Within RPBE, Fe$_5$Co$_4$Pd (space group P4/m, no. 83) is found to have a density of states within about 0.2 eV of the Fermi energy of 0.901 states/eV per atom, a DOS spin polarization near E$_F$ of -70.98 % and a highest spin magnetic moment among all atomic sites of 2.711 Bohr magnetons.
Within r²SCAN, Hg$_2$ZnTe$_3$ (space group C2, no. 5) is found to have a hole conductivity effective mass (directional harmonic mean) of 0.519 m_0, a Voigt–Reuss–Hill shear modulus of 13.32 GPa and a Hill-averaged Young's modulus of 33.05 GPa.
Within GGA-PBEsol, HfTa$_2$NbC$_4$ (space group Cmmm, no. 65) is found to have a density of states within about 0.2 eV of the Fermi energy of 0.318 states/eV per atom.
Within GGA-PBEsol, Pd$_2$Ni$_6$GeSi$_7$ (space group Pm, no. 6) (-2.25% [010] uniaxial strain) is found to have a cell volume per atom of 13 Å3/atom.
Ti4CN3 (space group C2/m) (+1.5% biaxial strain in the (001) plane) was studied in r²SCAN, where its lattice parameter a equals 10.15 Å, its b equals 3.057 Å, its length of lattice vector c equals 5.181 Å, its mass density equals 5.150 g/cm3, its mean nearest-neighbour distance equals 2.119 Å and its minimum first-shell coordination distance d$_{min}$ of C equals 2.110 Å.
MgGeO$_3$ (space group R32, no. 155) (+1.6% equibiaxial strain in (11$\bar{2}$0), other strain components zero) was studied in mBJ, where its calculated energy band gap equals 4.6 eV. In the lab, unstrained MgGeO3 (Pbca) shows an optical gap of 5.68 eV (polycrystal, 295 K, diffuse reflectance).
AlB$_2$N$_3$ (space group P3m1, no. 156) was studied in rev-vdW-DF2, where its enthalpy of formation equals -0.8 eV atom⁻¹.
Within LDA, IrPdGeSi (space group Pm, no. 6) (biaxial ε$_∥$ = +2.4%, (100) plane) is found to have a density of states within about 0.2 eV of the Fermi energy of 0.165 states/eV per atom and an average in-plane stress (σ$_{xx}$ + σ$_{yy}$)/2 (tensile > 0) of 7.118 GPa.
Within HSE06@PBE, In$_4$Ga$_4$SSe$_7$ (space group Pm, no. 6) is found to have a calculated energy band gap of 1.1 eV.
La2PN (space group P4/mmm) was studied in HSE06, where its calculated energy band gap equals 0.2 eV.
Within GGA-PBEsol, GaAl$_3$N$_4$ (space group C2/m, no. 12) is found to have a cell volume per atom of 10 Å3/atom.
Within LDA, MoZrN$_2$ (space group P$\bar{6}$m2, no. 187) is found to have an enthalpy of formation of -1.3 eV atom⁻¹.